Formula; Space group; Case; Method; Remark; Result; measured
KSrSb; #194; -; r²SCAN; -; "harmonic mean of the directional hole effective masses 0.193 m_e; G_Hill 17.75 GPa; Young's modulus (Voigt–Reuss–Hill average) 43.69 GPa; second-order elastic constant C11 52.50 GPa; second-order elastic constant C12 23.11 GPa"; -
Ta4Mo2C3; P3m1; -; r²SCAN; -; incompressibility 274 GPa; -
hexagonal WC; P-6m2; -; RPA@r2SCAN; -; ΔHf -0.23 eV atom⁻¹; formation enthalpy -9.67 kcal/mol (α, 298.15 K)
PbZn7O8; #156; +4.5% (0001) biaxial strain; r²SCAN; -; volume 13.4 Å3/atom; -
TiCo5; F-43m; +2.25% biaxial strain in the (001) plane, other dimensions held; GGA-PBEsol; doubtful; "D(E) averaged from about 0.2 eV below to about 0.2 eV above EF 1.252 states/eV per atom; spin polarization around the Fermi energy -70.83 %; largest local magnetic moment (spin contribution) 1.687 Bohr magnetons; magnetocrystalline anisotropy energy (MAE, easy axis positive) -0.025 meV/atom; magnetocrystalline anisotropy energy density (positive for an easy axis) -0.337 MJ/m³; M_orb for the most magnetic atomic species 0.069 Bohr magnetons"; -
Cu3Ag; P63/mmc; -; r²SCAN; -; ΔHf 0.09 eV atom⁻¹; -
HfZrIr2Co2In2; #115; -1.6% (001) biaxial strain; HSE03; -; total magnetic moment per atom 0.26 μB/atom; -
Cu4O3; I41/amd; -1.6% biaxial strain in the (110) plane; GGA-PBEsol; -; "D(E) averaged from about 0.4 eV below to about 0.4 eV above EF 0.441 states/eV per atom; spin polarization around the Fermi energy 2.90 %; largest local magnetic moment (spin contribution) 0.254 Bohr magnetons"; Cu4O3 (I41/amd): ordered moment 0.46 μB (for Cu, on Cu²⁺, the only magnetic site, by neutron diffraction, on a natural single crystal)
LaZnSn2; #11; at the lattice parameters of LaZnGe2; SOGGA; -; D(E) averaged from about 0.2 eV below to about 0.2 eV above EF 0.406 states/eV per atom; -
ReSnS2Se2; #164; -; vdW-DF; doubtful: it includes the strain energy of another functional's geometry; ΔHf -0.17 eV atom⁻¹; -
BaTaNO2; #123; -; GGA-PBEsol; -; volume 13.6 Å3/atom; -
KTlI2; #166; pressure: 6 GPa; vdW-DF-cx; doubtful: it relaxed to a cell whose proportions differ from the given one's by over 8%; volume 33.8 Å3/atom; -
CdBi2; P-3m1; -; mBEEF; -; calculated band gap Eg 0.00 eV; -
Ca2TiRh3; #166; -; PET-OMat-S (machine-learned potential); -; "second-order elastic constant C44 22.80 GPa; Poisson's ratio from the Hill-averaged bulk and shear moduli 0.337; vL (polycrystal) 4.793 km/s; polycrystalline transverse sound velocity 2.375 km/s; Debye temperature ΘD from the average sound velocity 299.4 K"; -
C17H10N5O8Te4; #2; -; rVV10; -; harmonic mean of the directional hole effective masses 0.981 m_e; -
Ag2FeCuSb2O8; #81; -; HSE; doubtful: it relaxed to a cell whose proportions differ from the given one's by over 8%; volume 16.0 Å3/atom; -